MgZn4O5 (I4/mmm), -0.75% biaxial strain in the (100) plane | hybrid DFT (HSE06) | calculated smallest direct gap 4.174 eV; vs experiment: Zn0.8Mg0.2O (alloy, Fm-3m): smallest direct gap = 4.73 eV (film, abstract says band gap)
rhombohedral Al1 Cd1 Sb1 Te1 (R3m, no. 160) | GW (G0W0 from r²SCAN) | calculated smallest direct gap 1.922 eV
MoO3-II (P21/m), +0.75% uniaxial strain along [001] | HISS+SOC | calculated smallest direct gap 4.926 eV; vs experiment: MoO3 (orthorhombic alpha-MoO3, Pnma): smallest direct gap = 3.2 eV (nanostructure, diffuse reflectance spectroscopy)
rhombohedral Ir1 Li1 Se2 (R3̄m, no. 166) | BEEF-vdW | calculated smallest direct gap 0.854 eV
monoclinic Ba1 O3 Pt1 Sr1 (C2/m, no. 12) | hybrid DFT (HSE06) | calculated smallest direct gap 2.119 eV
cubic Al1 B3 N4 (P4̄3m, no. 215), uniaxially strained by -1.5% along [111] | TASK | calculated smallest direct gap 4.601 eV
cubic potassium metatantalate (Pm3̄m, no. 221) | DFT-LDA | calculated smallest direct gap 2.739 eV; vs experiment: smallest direct gap = 4.35 eV (single crystal, spectroscopic ellipsometry)
monoclinic Al1 Ga1 Te3 (Cc, no. 9), biaxially strained by +2% in the (100) plane | hybrid DFT (HSE06) | calculated smallest direct gap 1.384 eV | energy relative to the unstrained cell 4.034 meV/atom | mean in-plane stress, positive in tension 0.934 GPa
rhombohedral F6 Hg1 Zr1 (R3̄, no. 148) | TASK | calculated smallest direct gap 5.690 eV
hexagonal Ag1 Cu1 Ga2 O4 (P6̄m2, no. 187) | DD-PBE0 | calculated smallest direct gap 3.014 eV
tetragonal Pb3 Se1 Sn1 Te3 (P4/mmm, no. 123) | hybrid DFT (HSE06) | calculated smallest direct gap 0.163 eV
Cs3TlF4 (R3m) | PBEsol+D3(BJ) | calculated smallest direct gap 4.595 eV
orthorhombic yttrium monoaluminate (Pnma, no. 62), biaxially strained by -2.4% in the (001) plane | HISS | calculated smallest direct gap 7.971 eV
monoclinic Bi1 Cd2 Cl1 I2 Mg1 (Pm, no. 6) | DD-r²SCANH | calculated smallest direct gap 1.174 eV
tetragonal lanthanum orthovanadate (P4/nbm, no. 125), under 3 GPa pressure | RS-DDH | calculated smallest direct gap 4.573 eV
rhombohedral Ga5 In2 Sb7 (R3m, no. 160) | HSEsol | calculated smallest direct gap 0.419 eV
trigonal Mo1 S3 Se5 W3 (P3m1, no. 156), +2% biaxial (0001) strain at constant perpendicular cell length | rVV10 | calculated smallest direct gap 0.549 eV
trigonal C4 Hf2 Si1 Ti1 (P3m1, no. 156) | optB88-vdW | calculated smallest direct gap 1.064 eV
Ga3AlN4 (P3m1) | DD-r²SCANH | calculated smallest direct gap 4.132 eV; vs experiment: Ga3AlN4 (alloy, P63mc): band gap = 3.95 eV (film, 106 nm, 300 K, spectroscopic ellipsometry)
hexagonal LiO (P63/mmc), -0.8% biaxial strain in the (0001) plane | TASK | calculated smallest direct gap 3.304 eV; vs experiment: unstrained LiO (P63/mmc): optical gap = 3.0 eV (powder, 295 K, UV/Vis diffuse reflectance)
AgCuCdSiTe4 (I-4), +2% biaxial strain in the (110) plane | hybrid DFT (HSE06) | calculated smallest direct gap 1.003 eV | energy relative to the unstrained cell 5.891 meV/atom | mean in-plane stress, positive in tension 1.559 GPa
rhombohedral Ag1 S1 Se1 Y1 (R3m, no. 160) | TPSS | calculated smallest direct gap 2.171 eV
monoclinic ordered Ga₀.₂₅Al₀.₇₅N (Cm, no. 8) | SCAN | calculated smallest direct gap 4.063 eV; vs experiment: Ga0.25Al0.75N (alloy, wurtzite, P63mc): band gap = 5.25 eV (film, 300 K, deep-UV photoluminescence)
FeAsTe (P21/c), -1% uniaxial strain along [010] | HISS | calculated smallest direct gap 1.807 eV | energy relative to the unstrained cell 1.394 meV/atom | uniaxial stress, positive in tension -2.554 GPa
rhombohedral Cs1 Te2 Y1 (R3m, no. 160) | M05 | calculated smallest direct gap 3.389 eV
orthorhombic ordered Si₀.₅Ge₀.₅ (Fmmm, no. 69), biaxially strained by -1% in the (001) plane | r²SCANh | calculated smallest direct gap 0.788 eV
monoclinic copper monoiodide (C2/m, no. 12) | optB88-vdW | calculated smallest direct gap 1.848 eV; vs experiment: CuI (F-43m): band gap = 2.95 eV (298 K)
tetragonal ordered AlP₀.₆As₀.₄ (I4̄m2, no. 119) | PBE0 | calculated smallest direct gap 3.037 eV
3R-tungsten(IV) sulfide (R3m, no. 160) | HSE06+D3 | calculated smallest direct gap 2.427 eV; vs experiment: smallest direct gap = 2.06 eV (3R, 77 K, A exciton transition energy, exciton binding not added)
orthorhombic tin(II) oxide (Pmn2₁, no. 31), [100], [010] shear strain component = +0.75% | rVV10 | calculated smallest direct gap 2.034 eV; vs experiment: unstrained SnO (P4/nmm): smallest direct gap = 2.27 eV
triclinic Cd4 S1 Se2 Te3 Zn2 (P1, no. 1), biaxially strained by -1% in the (100) plane | DFT-LDA | calculated smallest direct gap 0.453 eV
trigonal B3 In1 P2 Sb2 (P3m1, no. 156) | HISS (remark: doubtful) | calculated smallest direct gap 0.426 eV